Calculated properties

## AlHf<sub>2</sub>N MAX phase, compare: mixture
LDA results
V<sub>LDA</sub>: 15.05 Å3/atom
energy of formation ΔE<sub>f</sub> (DFT-LDA): -1.279 eV/atom

## Pt<sub>2</sub>Ni (P-3m1, no. 164), compare: elements
LDA results
V<sub>LDA</sub>: 13.38 Å3/atom
energy of formation ΔE<sub>f</sub> (DFT-LDA): -0.021 eV/atom
maximum local magnetic moment (LDA): 0.54 Bohr magnetons

## Au (P63/mmc), compare: elements
LDA results
V<sub>LDA</sub>: 18.36 Å3/atom
energy of formation ΔE<sub>f</sub> (DFT-LDA): 0.101 eV/atom
measured: Au (Fm-3m): volume = 16.88 Å³/atom (293 K, diffraction)